Calculated properties

- rhombohedral Zn₂InAl₃O₈ (R-3m): PBEsol Debye temperature from elastic constants 634.5 K
- rhombohedral AlTe (aluminium monotelluride) (R3m), under 3 GPa pressure: rev-vdW-DF2 volume 29 Å^3/atom
- 4H-ZnS (P63mc), +1% uniaxial strain along [11-20]: PBEsol (remark: without LO-TO splitting) highest-frequency Γ mode without LO–TO splitting 336 cm-1 [experiment: unstrained ZnS (F-43m): highest zone-centre phonon = 277 cm⁻¹ (Raman scattering at room temperature)]
- tetragonal Rb₃TlCl₄ (I4/mmm), -1.5% biaxial strain parallel to (100): PET-OMat-S (machine-learned potential) volume 36 Å^3/atom
- tetragonal Ti₄Nb₃MoN₄ (I4mm): r²SCAN volume 13 Å^3/atom
- 2H-BaNiO3 (P63/mmc), +2% biaxial strain in the (0001) plane: r²SCAN50 theoretical energy gap 6.1 eV
- Cu2CrS4 (P-42m), +2% biaxial strain in the (001) plane: r²SCAN+rVV10 εzz (z normal to the (001) plane) -1.058 %
- cubic YZrZn₂ (Fm-3m): r²SCAN electron-phonon coupling constant λ 0.463, electronic mean free path at T = 300 K 2.586 nm